DFT results

When Ru3Co2Rh3 in #25 (at p = 2.5 GPa) is calculated with BEEF-vdW, the magnetic moment is 0.42 μB per atom.
When Cu2MnTiS4 in #42 is calculated with hybrid DFT (HSE06), the magnetic moment is 0.00 μB per atom.
We ran DFT (PBEsol) on TiAlO3 in #62 (-1.5% [010] uniaxial strain) and found that its magnetic moment is 0.20 μB per atom.
We ran DFT (r2SCAN) on Mn3CdO4 in #166 and found that its magnetic moment is 0.00 μB per atom.
We ran hybrid DFT (HSE06) on Fe2Ga2O5 in P-3m1 and found that its magnetic moment is 0.90 μB per atom.
We ran DFT (r2SCAN) on CoPd4In5 in #123 and found that its magnetic moment is 0.11 μB per atom.
We ran DFT (r2SCAN) on Co3PtNi2 in P2/m (+2.25% uniaxial strain along [010], other dimensions held) and found that its magnetic moment is 1.28 μB per atom.
When CsMnC3N3 in #225 (-1.5% [111] uniaxial strain) is calculated with hybrid DFT (HSE06), the magnetic moment is 0.12 μB per atom.
We ran HSE06+D3(BJ) on MnC2N2S2 in C2/m (spins 120° spiral) and found that its magnetic moment is 0.00 μB per atom.
When CrNi6Sb in #123 (ε = +1.6% along [110], all other strain components zero) is calculated with DFT (r2SCAN), the magnetic moment is 0.36 μB per atom.
We ran DFT (PBEsol) on FeCo2Sn in #123 (+1.6% biaxial strain parallel to (001), zero out-of-plane strain) and found that its magnetic moment is 1.34 μB per atom. In the lab, FeCo2Sn (Fm-3m) shows a saturation moment per atom of 1.295 μB (film, 5 K, magnetometry).
We ran hybrid DFT (HSE06) on Pt3Ni in #123 and found that its magnetic moment is 0.50 μB per atom.
We ran PBEsol+SOC on manganese monotelluride in #136 (remark: not the ground state) and found that its magnetic moment is 2.45 μB per atom.
We ran r2SCAN-L on TaTiV2Pd12 in #139 and found that its magnetic moment is 0.23 μB per atom.
We ran optB86b-vdW on BaCoC2O6 in #166 (FM state) and found that its magnetic moment is 0.30 μB per atom.
We ran HSE06+D3(BJ) on Zr2VS4Se2 in #156 (at p = 2 GPa) and found that its magnetic moment is 0.11 μB per atom.
When ScMnAl in #74 is calculated with DFT (PBEsol), the magnetic moment is 0.00 μB per atom.
We ran mBEEF on Ba2CaRuO6 in #87 (remark: not the ground state) and found that its magnetic moment is 0.20 μB per atom.
When TiFeNi2 in #139 is calculated with PBEsol+SOC, the magnetic moment is 0.57 μB per atom.
When MnAu3 in #221 is calculated with DFT (PBEsol) (remark: not the ground state), the magnetic moment is 1.08 μB per atom.
When CaCoSb2 in P4/nmm (at 6 GPa) is calculated with DFT (PBEsol), the magnetic moment is 0.13 μB per atom.
When ErPO4 in I41/amd is calculated with r2SCAN+SOC, the magnetic moment is 0.49 μB per atom.
We ran hybrid DFT (HSE06) on Ni5Cu2 in #71 and found that its magnetic moment is 0.60 μB per atom.
We ran DFT (PBEsol) on LaCrC2 in #38 (at p = 2 GPa) and found that its magnetic moment is 0.30 μB per atom.